Calculated properties

alpha-P4S3 [Pnma]; r2SCANh; calculated band gap: 3.53 eV
strontianite (strontium carbonate) [Pnma, No. 62], on the r2SCAN structure; RPA; cohesive energy: 5.67 eV per atom
orthorhombic YFeO3 [Pnma]; rev-vdW-DF2; volume: 11.2 Å³/atom; vs measured: volume 11.19 Å³/atom (diffraction)
BaNd$_2$Ti$_3$O$_{10}$ [P2$_1$/m, No. 11]; revPBE; volume: 13.7 Å³/atom; vs measured: volume 12.99 Å³/atom (diffraction)
CaWO$_4$ (calcium tungstate) [I4$_1$/a, No. 88]; r2SCAN0 (remark: the highest of several in any direction); LO phonon at Γ: 940 cm⁻¹
Tl$_2$TeI$_6$ [P2$_1$/c, No. 14]; r2SCAN0; lattice constant a: 7.865 Å; lattice constant b: 8.555 Å; lattice constant c: 13.707 Å; cell angle β: 124.35 degrees; vs measured: a = 7.765, b = 8.174, c = 13.756 Å (X-ray powder diffraction, on the paper's own axes)
FeSi2 [Cmce]; BEEF-vdW; net magnetic moment: 0.00 μB/atom
YCo$_3$B$_2$ [P6/mmm, No. 191]; GGA-PBE; longitudinal speed of sound: 7.16 km/s; transverse speed of sound: 4.13 km/s; Debye temperature: 615 K; vs measured: Debye temperature 573 K (calorimetric, specific heat)
half-Heusler ZrCoSb; r2SCAN0; lattice constant a: 6.014 Å; vs measured: a = 6.068 Å (half-Heusler)
kesterite-type CZTS; PBE+D3; lattice constant a: 5.393 Å; lattice constant c: 10.790 Å; vs measured: a = 5.411, c = 10.831 Å (powder, XRD)
zincblende mercury telluride; vdW-DF3-opt2; bulk modulus: 38 GPa; vs measured: bulk modulus 42.3 GPa
BiCuOSe (bismuth copper oxyselenide) [P4/nmm, No. 129]; DFT-LDA; formation energy: -0.78 eV/atom
monoclinic germanium phosphide [C2/m, No. 12]; r2SCAN+rVV10; volume: 21.4 Å³/atom; vs measured: volume 20.75 Å³/atom (90 K, diffraction)
Ba$_3$GeS$_5$ [Pnma, No. 62]; r2SCAN+rVV10; calculated least direct gap: 2.60 eV; vs measured: band gap 3.0 eV (orthorhombic, single crystal)
Y$_2$Mo$_4$O$_{15}$ [P2$_1$/c, No. 14], on the r2SCAN structure; G0W0@r2SCAN, plus r2SCAN's shift by spin-orbit coupling; calculated band gap: 5.75 eV; vs measured: optical gap 3.5 eV (roughly, from a Tauc plot for an indirect gap, at an unstated temperature, by diffuse reflectance, on a powder)
Sm2Ti2O5S2 [I4/mmm]; r2SCAN+D3; volume: 15.2 Å³/atom; vs measured: volume 15.22 Å³/atom (diffraction)
C15 LaPt2 [Fd-3m]; rev-vdW-DF2; formation energy: -1.10 eV/atom
chalcopyrite silver aluminum telluride; OFR2; volume: 29.9 Å³/atom; vs measured: volume 29.31 Å³/atom (diffraction)
beta-K3AlF6 [I4/m]; r2SCANh; calculated least direct gap: 8.66 eV
cristobalite-like boron phosphate; HSE06+D3; electronic permittivity: 2.50; vs measured: electronic permittivity 2.7 (tetragonal I-4, single crystal, in the basal plane, 300 K, FTIR reflectivity)
Na$_2$CdSnS$_4$ [C2, No. 5]; DFT-LDA; formation energy: -0.79 eV/atom
Heusler Ni2HfAl [Fm-3m]; r2SCAN meta-GGA; formation energy: -0.65 eV/atom; vs measured: formation enthalpy -232.8 kJ/mol (high-temperature direct synthesis calorimetry)
L12 FeNi$_3$; HSE06+D3; spin moment of Fe: 3.52 μB; spin moment of Ni: 0.99 μB; vs measured: ordered moment 2.97 μB (for Fe, neutron diffraction), ordered moment 0.62 μB (Cu3Au type (L1_2), for Ni, 298 K, neutron diffraction and magnetization)
beta-iron monoboride [Pnma, No. 62]; vdW-DF3-opt2; spin moment of Fe: 1.16 μB; vs measured: ordered moment 1.1 μB (for Fe, 4 K, magnetisation)
wurtzite GaN [P63mc]; MS2 (remark: without LO-TO splitting); highest zone-center phonon frequency: 684 cm-1; vs measured: highest zone-centre phonon 692 cm⁻¹ (300 K, inelastic x-ray scattering)
SrMgF4 [P21]; r2SCAN+rVV10; calculated least direct gap: 7.67 eV
Hf3Ge2 [P4/mbm]; r2SCAN0; volume: 18.7 Å³/atom
PbB$_4$O$_7$ (lead tetraborate) [Pmn2$_1$, No. 31]; r2SCAN0; calculated band gap: 6.72 eV
TiOBr (titanium oxybromide) [Pmmn, No. 59]; GGA-PBE (remark: it relaxed far from the starting structure); spin moment of Ti: 0.00 μB
D022 VPt$_3$ [I4/mmm, No. 139]; r2SCAN meta-GGA; cohesive energy: 5.92 eV per atom
ThOTe (thorium oxytelluride) [P4/nmm, No. 129]; AM05; lattice constant a: 4.100 Å; lattice constant c: 7.513 Å; vs measured: a = 4.11, c = 7.52 Å
monoclinic ZrO2 [P21/c]; PBE0; isotropic shear modulus: 95.7 GPa; isotropic Young's modulus: 249 GPa; isotropic Poisson's ratio: 0.300; elastic constant C11: 342 GPa; elastic constant C12: 178 GPa; elastic constant C13: 105 GPa; vs measured: shear modulus 97 GPa (baddeleyite), Young's modulus 250 GPa (monoclinic), Poisson's ratio 0.3 (monoclinic, ceramic)